SnGeSi in P3m1, neutral vacancy on the Ge sublattice (V_Ge) (next to 4 Sn), 24-atom cell | DFT-LDA | DOS within ~0.4 eV of EF 0.274 states/eV per atom
cesium hexaiodostannate(IV) in Fm-3m, (111) facet, 13.3 Å film | PBEsol+D3 (remark: doubtful: it includes the strain energy of another functional's geometry) | surface energy per unit area 0.19 J m⁻²
ordered Ba0.25Sr0.75Te in Pm-3m | DFT (PBEsol) | density 5.015 g/cm^3 | average nearest-neighbor distance 3.353 Å | lattice parameter a 6.706 Å | mean separation ⟨d⟩ between barium and its 6 closest neighbors 3.353 Å | mean separation ⟨d⟩ between strontium and its 6 closest neighbors 3.353 Å
MoNbS4 in Cm | optB88-vdW | DOS within ~0.2 eV of EF 0.494 states/eV per atom
barium aluminum tantalate in Fm-3m | HSE06+D3(BJ)-ATM | computed largest gap near EF 5.206 eV | computed energy separation between the highest filled and lowest empty states 5.206 eV
Zr3CeO8 in Pm-3m | DFT (PBEsol) | density 6.591 g/cm^3 | average nearest-neighbor distance 2.217 Å | lattice parameter a 5.149 Å | mean separation ⟨d⟩ between cerium and its 8 closest neighbors 2.287 Å | mean separation ⟨d⟩ between zirconium and its 8 closest neighbors 2.211 Å
VTiHf2O8 in P-1 | DFT (PBEsol) | mean separation ⟨d⟩ between hafnium and its 6 closest neighbors 2.070 Å
TiMoSi4 in P2/c, (001) surface, 5.9 Å film | DFT (PBEsol) | DOS within ~0.2 eV of EF 0.567 states/eV per atom
In3AlO6 in R3, neutral Al vacancy, 40-atom cell | DFT (PBE) | total magnetic moment per cell 3 μB | max. atomic spin moment ms 0.314 μB
InTi2N3 in P-3m1 | DFT (PBEsol) (remark: without LO-TO splitting) | highest phonon wavenumber at q = 0 (without LO–TO splitting) 582 1/cm
lead diiodide in P63mc | PET-MAD-S 1.6+D3(BJ) (machine-learned potential) | V/N 42.7 Å^3/atom; vs measured: PbI2 (R-3m): volume = 41.84 Å³/atom (diffraction)
Sn2Cu2AgNi3 in Cmmm | DFT (PBE) | formation energy per atom -0.03 eV per atom
(10-10) FeHfGe surface in P-62m, 5.6 Å film | DFT-LDA (remark: doubtful) | max. atomic spin moment ms 1.801 μB
AlSb in P3m1, Te substituting for Sb, under +2.25% of biaxial strain in the (0001) plane, 1 in 18 | LAK | computed largest gap near EF 1.022 eV | computed energy separation between the highest filled and lowest empty states 0.000 eV; vs measured: undoped AlSb (zincblende, F-43m): band gap = 1.6 eV (0 K)
CoAgAl2 in P4/mmm | DFT (PBEsol) | C12 82.39 GPa | C13 115.9 GPa | C33 148.6 GPa | C44 76.09 GPa | max. atomic spin moment ms 0.530 μB
CsCl-type cobalt monosilicide, Ir-for-Co substitution (Ir_Co), 1 in 16 | DFT (PBE) | DOS within ~0.4 eV of EF 0.662 states/eV per atom | spin polarisation in the vicinity of the Fermi level -34.41 % | total magnetic moment per cell 8.576 μB | max. atomic spin moment ms 0.667 μB